BrH$_4$P (P4/nmm, #129), +4.5% shear, axes [100] and [001] / HSE06+D3 / calculated smallest direct gap: 5.442 eV / E$_{strain}$: 0.921 meV atom⁻¹ / τ$_{shear}$: 0.503 GPa
orthorhombic Cl$_2$Pb, under 4 GPa pressure / DD-r2SCANH / calculated smallest direct gap: 5.549 eV; vs experiment: Cl2Pb (orthorhombic, Pnma) at ambient pressure: band gap 4.86 eV (5 K, from n=1 and n=2 excitons, assumed hydrogenic, exciton series)
B$_7$N$_4$P$_3$ (I$\bar{4}$m2, #119) / HSEsol / calculated smallest direct gap: 1.557 eV
YScGa2N4 (P4mm) / LC-ωPBE / calculated smallest direct gap: 6.421 eV
PbSeSn$_4$Te$_4$ (I4mm, #107), +3% equibiaxial strain in (100) / hybrid DFT (HSE06) / calculated smallest direct gap: 0.540 eV
AgLiNaSb (F$\bar{4}$3m, #216) / hybrid DFT (HSE06) / calculated smallest direct gap: 0.696 eV
w-BN (P6$_3$mc, #186), +2.25% shear, axes [1$\bar{1}$00] and [11$\bar{2}$0] / HISS / calculated smallest direct gap: 10.83 eV / E$_{strain}$: 4.091 meV atom⁻¹ / τ$_{shear}$: 10.10 GPa; vs experiment: BN (hexagonal (h-BN), P63/mmc): smallest direct gap 6.45 eV (film, doped, 300 K, photocurrent excitation spectroscopy)
S$_2$Se$_4$Zr$_3$ (R3, #146), uniaxially strained by +1% along [0001] / rVV10 / calculated smallest direct gap: 1.084 eV
CaIO$_6$Rh (P312, #149) / hybrid DFT (HSE06) / calculated smallest direct gap: 3.636 eV
KZn2BO3Cl2 (R32) / hybrid DFT (HSE06) / calculated smallest direct gap: 5.974 eV
CdPb$_2$SnTe$_4$ (R3m, #160), uniaxially strained by +1% along [0001] / hybrid DFT (HSE06) / calculated smallest direct gap: 1.018 eV / E$_{strain}$: 0.124 meV atom⁻¹ / uniaxial stress σ (positive in tension): 0.249 GPa
MgAgF3 (R-3) / hybrid DFT (HSE06) / calculated smallest direct gap: 3.890 eV
FH$_3$K$_4$ (I4/mmm, #139), under 6 GPa pressure / hybrid DFT (HSE06) / calculated smallest direct gap: 4.810 eV
YHgO6I (P312), on the lattice of AcHgO6I / B1WC / calculated smallest direct gap: 2.513 eV
AlAsGa$_2$P$_2$ (Imm2, #44), (010) plane strained biaxially by +3%, remaining dimensions unchanged / DFT-PBEsol / calculated smallest direct gap: 1.130 eV
GaAl4N5 (Immm), at 6 GPa / GW (G0W0@r2SCAN) / calculated smallest direct gap: 5.426 eV
AuAlS2 (C2/c), +1.5% biaxial strain in the (001) plane, other dimensions held / DD-r2SCANH / calculated smallest direct gap: 2.352 eV
At$_3$Ba$_4$H$_4$I (I4mm, #107) / DD-r2SCANH / calculated smallest direct gap: 4.383 eV
AsAuCs$_2$ (Cmcm, #63), (001) plane strained biaxially by +1.5%, remaining dimensions unchanged / DD-RSH-CAM / calculated smallest direct gap: 1.971 eV
BaPb2Te3 (P-3m1), on the lattice of BaSn2Te3 / LDA (VWN) / calculated smallest direct gap: 1.162 eV
Au$_3$CsSe$_2$ (P$\bar{3}$m1, #164) / DFT (r2SCAN) / calculated smallest direct gap: 2.518 eV
CdHgZn2S4 (Cm), at 4 GPa / DD-r2SCANH / calculated smallest direct gap: 2.537 eV
Sr2YSbO6 (C2/m) / evGW0@r2SCAN / calculated smallest direct gap: 6.556 eV
wurtzite HgS / revPBE0 / calculated smallest direct gap: 1.237 eV; vs experiment: HgS (P3121): band gap 2.1 eV (red form)